Computed values

Crystal, Symmetry, System, Method, Volume [Å³/atom], experimental value
TaVO5, "P2/m, no. 10", -, PBEsol, 12.5, TaVO5 (Pnma): volume 16.19 Å³/atom (diffraction)
Y2HfTiO7, "Cm, no. 8", -, MACE-MPA-0 (machine-learned potential), 13.0, -
calcium chloride (CaCl2), "Fm-3m, no. 225", biaxially strained by +3% in the (001) plane, PBE+D4, 26.3, unstrained CaCl2 (Pnnm): volume 28.09 Å³/atom (diffraction)
AgCuCd, "Imma, no. 74", -, PBEsol, 16.4, -
ordered GaP0.75As0.25, "Cm, no. 8", -, GFN1-xTB (tight binding), 22.8, -
InAlAsP, "Pmm2, no. 25", -, PBEsol, 24.4, -
TaMo3S5Te3, "Pm, no. 6", +0.8% strain applied along the [100] axis, r2SCAN+D3(BJ), 21.0, -
TiTaCo6, "P4/mmm, no. 123", +1.5% strain applied along the [100] axis, SevenNet-0 (machine-learned potential), 11.9, -
SrSnHfZrO6, "R3m, no. 160", -, MACE-MPA-0 (machine-learned potential), 14.9, -
YZnIn, "Imma, no. 74", -3% strain applied along the [010] axis, CHGNet 0.3.0 (machine-learned potential), 22.3, -
In, Fm-3m, -, optB86b-vdW, 26.6, In (I4/mmm): volume 26.14 Å³/atom (diffraction)
zinc-blende cadmium telluride, -, biaxially strained by -1% in the (001) plane, SevenNet-0 (machine-learned potential), 36.2, unstrained CdTe (F-43m): volume 34.01 Å³/atom (diffraction)
ZrTiSi2O8, "P3, no. 143", -, r²SCAN, 19.4, -
Ta3Co8Al, "R3m, no. 160", pressure: 5 GPa, PBE, 12.3, -
La2FeAlO6, "P4/mmm, no. 123", -, SevenNet-l3i5 (machine-learned potential), 11.6, -
ordered TiSi0.5Ge0.5, "P-6m2, no. 187", biaxially strained by -1% in the (11-20) plane, LDA, 16.4, -
Ta2VN3, "P-6, no. 174", -, PET-OMat-S (machine-learned potential), 10.8, -
CaSe2, I4/mmm, +1% uniaxial strain along [001], PBE+D3(BJ), 25.4, -
PdZnP4, "Pc, no. 7", -1% strain applied along the [001] axis, PET-MAD-S 1.6 (machine-learned potential), 16.9, -
FePtSe2, "P-3m1, no. 164", -, PBE, 18.0, -
Cs2LiInCl6, "Fm-3m, no. 225", pressure: 1.5 GPa, PBEsol, 25.3, Cs2LiInCl6 (R-3m) at ambient pressure: volume 28.02 Å³/atom (diffraction)
CsAu3Se2, "P-3m1, no. 164", biaxially strained by -1.5% in the (10-10) plane, PBEsol, 29.2, unstrained CsAu3Se2 (P-3m1): volume 29.64 Å³/atom (diffraction)
AsCu3, Pm-3m, -, PBE, 13.3, AsCu3 (P-3c1): volume 13.48 Å³/atom (diffraction)
Pb3BPO3, "P6_3/mmc, no. 194", -, SevenNet-0 (machine-learned potential), 18.6, -